crystal & symmetry & case & method & remark & result & experiment \\
\hline
Nb2S9 & P-1 & - & DFT-LDA & - & theoretical maximum gap around the Fermi energy 1.039 eV; theoretical E_gap (HOMO-LUMO) 1.039 eV & - \\
Ga2S2Te & I41md & Mo substituting for Ga, 1 in 16 & DD-RSH-CAM & doubtful: the run may have ended in a false, metastable or unconverged electronic or spin state & theoretical maximum gap around the Fermi energy 1.776 eV; theoretical E_gap (HOMO-LUMO) 1.776 eV; net spin magnetization integrated over the cell 1 μ_B; maximum spin magnetic moment on a single atom 0.876 μ_B & - \\
Sb2Se2Te & R-3m & As replacing Sb, substitution level 1/14 & r²SCAN-L & - & theoretical maximum gap around the Fermi energy 0.689 eV; theoretical E_gap (HOMO-LUMO) 0.689 eV & - \\
AuAlClBr3 & - & sheet & HSE06 hybrid DFT & - & theoretical maximum gap around the Fermi energy 4.464 eV; theoretical E_gap (HOMO-LUMO) 4.464 eV & - \\
Cs2MgCdP2 & P-4m2 & Sb replacing Cd, substitution level 1/8 & HSE06 hybrid DFT & - & theoretical maximum gap around the Fermi energy 0.835 eV; theoretical E_gap (HOMO-LUMO) 0.000 eV & - \\
Ca2AlBiO6 & P2_1/c & Mo replacing Bi, substitution level 1/4 & BEEF-vdW & - & theoretical maximum gap around the Fermi energy 1.645 eV; theoretical E_gap (HOMO-LUMO) 0.141 eV & - \\
MgHg3Zn2S6 & Cm & neutral Hg-on-Zn antisite (site 2 of 2), 36-atom cell & HSE06 hybrid DFT & - & theoretical maximum gap around the Fermi energy 1.632 eV; theoretical E_gap (HOMO-LUMO) 1.632 eV & - \\
Ga5AlP6 & Pmm2 & - & HISS & - & theoretical maximum gap around the Fermi energy 2.556 eV; theoretical E_gap (HOMO-LUMO) 2.556 eV & - \\
cuprous mercuric iodide (Cu2HgI4) & P-42m & Al replacing Hg, substitution level 1/4 & DFT (PBEsol) & - & theoretical maximum gap around the Fermi energy 0.385 eV; theoretical E_gap (HOMO-LUMO) 0.000 eV & Cu2HgI4 (I-42m): band gap = 1.96 eV (film, optical measurement) \\
hexagonal Gd2O3 & P-3m1 & S substituting for O (4-fold site), 1 in 18 & HSE06 hybrid DFT & - & theoretical maximum gap around the Fermi energy 4.467 eV; theoretical E_gap (HOMO-LUMO) 4.467 eV; net spin magnetization integrated over the cell 84 μ_B; maximum spin magnetic moment on a single atom 6.944 μ_B & undoped Gd2O3 (cubic, Ia-3): band gap = 5.4 eV \\
SrCaZnP2 & Cmc2_1 & - & DD-RSH-CAM & - & theoretical maximum gap around the Fermi energy 1.625 eV; theoretical E_gap (HOMO-LUMO) 1.625 eV & - \\
ScIn4GaN6 & P3 & Al replacing In (site 1 of 2), substitution level 1/12 & DD-RSH-CAM & - & theoretical maximum gap around the Fermi energy 2.253 eV; theoretical E_gap (HOMO-LUMO) 2.253 eV & - \\
Cs2TlRhCl6 & Fm-3m & Se substituting for Cl, 1 in 24 & DFT (PBEsol) & - & theoretical maximum gap around the Fermi energy 0.690 eV; theoretical E_gap (HOMO-LUMO) 0.000 eV & - \\
chalcopyrite AIS & - & Al replacing Ag, substitution level 1/8 & HSE06 hybrid DFT & - & theoretical maximum gap around the Fermi energy 1.155 eV; theoretical E_gap (HOMO-LUMO) 0.000 eV & undoped AgInS2 (chalcopyrite, I-42d): band gap = 1.9 eV (direct, at unspecified low temperature, electroreflectance) \\
Cd4Hg3S6Se & R3m & - & HSE06 hybrid DFT & doubtful & theoretical maximum gap around the Fermi energy 0.657 eV & - \\
Fr2NaTlF6 & Fm-3m & neutral Fr vacancy, 40 atoms per supercell & r2SCAN meta-GGA & - & theoretical maximum gap around the Fermi energy 4.304 eV & - \\
Cd5S2Se3 & I-4m2 & neutral S vacancy, 30 atoms per supercell & HSE06 hybrid DFT & - & theoretical maximum gap around the Fermi energy 1.835 eV; theoretical E_gap (HOMO-LUMO) 1.835 eV & - \\
Ba2ZrTiO6 & P4mm & Nb replacing Zr, substitution level 1/4 & HSE06 hybrid DFT & - & theoretical maximum gap around the Fermi energy 3.656 eV; theoretical E_gap (HOMO-LUMO) 0.000 eV & undoped Ba2ZrTiO6 (alloy, Pm-3m): band gap = 3.3 eV (diffuse reflectance) \\
BaAgBiS3 & P2_1/m & - & optB88-vdW & - & theoretical maximum gap around the Fermi energy 1.090 eV; theoretical E_gap (HOMO-LUMO) 1.090 eV & - \\
NiO & R-3m & - & HSE06 hybrid DFT & - & theoretical maximum gap around the Fermi energy 4.513 eV; theoretical E_gap (HOMO-LUMO) 4.513 eV; maximum spin magnetic moment on a single atom 1.700 μ_B & band gap = 4.0 eV (powder, O K-edge x-ray emission and absorption), ordered moment = 2 μB (rhombohedral, for Ni, neutron diffraction) \\
Zn3Al2Zr3N8 & Cm & P replacing N (site 5 of 6), substitution level 1/16 & HSE06 hybrid DFT & - & theoretical maximum gap around the Fermi energy 1.958 eV; theoretical E_gap (HOMO-LUMO) 1.958 eV & - \\
Y2SSe2 & Cmcm & Sb substituting for S, 1 in 6 & EV93 & - & theoretical maximum gap around the Fermi energy 0.428 eV; theoretical E_gap (HOMO-LUMO) 0.000 eV & - \\
Na2CoSnO4 & P2/m & Sb replacing Sn, substitution level 1/4 & HSE06 hybrid DFT & doubtful: the moment doesn't fit the electron count, so bands are partly filled on this k-mesh & theoretical maximum gap around the Fermi energy 2.559 eV; theoretical E_gap (HOMO-LUMO) 0.000 eV; net spin magnetization integrated over the cell 12 μ_B; maximum spin magnetic moment on a single atom 2.683 μ_B & - \\
2H-copper(I) aluminate & P6_3/mmc & Pt replacing Cu, substitution level 1/8 & RS-DDH & - & theoretical maximum gap around the Fermi energy 1.119 eV; theoretical E_gap (HOMO-LUMO) 0.534 eV; net spin magnetization integrated over the cell 1 μ_B; maximum spin magnetic moment on a single atom 0.282 μ_B & - \\